Simulation summary

MoTa3Si2C2 (space group P3m1, #156) | PBEsol | elastic stiffness constant C33 346.8 GPa | elastic stiffness constant C44 210.2 GPa | Hill-averaged Poisson ratio 0.288 | longitudinal sound speed in the polycrystalline material 5.966 km s⁻¹ | transverse wave speed c_T in a polycrystalline solid 3.254 km s⁻¹ | elastic-constant Debye temperature T_D 456.3 K
ZnHg2SnTe4 (space group P3m1, #156) | r2SCAN (remark: without LO-TO splitting) | maximum zone-center phonon frequency (no LO-TO splitting) 161 cm^-1
Co2RuW (space group P4/mmm, #123) | HSE12s | lowest zone-centre optic mode frequency (negative when imaginary) 138.9 cm^-1
CdNa2S2 (space group P3m1, #156) | HSE06 | calculated smallest direct gap 2.029 eV
Al3CuCa3Ge2 (space group P-62m, #189) | PBEsol | bulk elastic modulus 65 GPa
thortveitite-type indium pyrosilicate | r2SCAN | calculated smallest direct gap 3.602 eV
SnTi3O8 (space group P-43m, #215) | rigid-ion Morse (force field) | cell volume per atom 10.4 A^3/atom
Pb4SSe2Te (space group R3m, #160), (11-20) plane strained biaxially by +3%, remaining dimensions unchanged | MS1 | calculated E_g 0.78 eV
iron monoboride (FeB) (space group Cmcm, #63) | rVV10+SOC | average DOS within approximately ±0.2 eV of the Fermi level 0.755 states/eV per atom | largest on-site spin moment 1.494 Bohr magnetons | magnitude of the largest atomic orbital magnetic moment 0.026 Bohr magnetons; vs expt.: FeB (Pnma): ordered moment = 1.1 μB (for Fe, 4 K, magnetisation)
AuAgY2Ca2Se2Te4 (space group Amm2, #38) | vdW-DF3-opt1 | directionally averaged hole effective mass (harmonic mean) 0.314 m_e
monoclinic ZrO2 (space group P21/c) | PBEsol0 | calculated smallest direct gap 5.946 eV; vs expt.: smallest direct gap = 5.3 eV (monoclinic, electron energy loss spectroscopy)
Zn2SSe (space group P-4m2, #115) | SG4 | relative energy vs. the P3m1 polymorph -4.44 meV/atom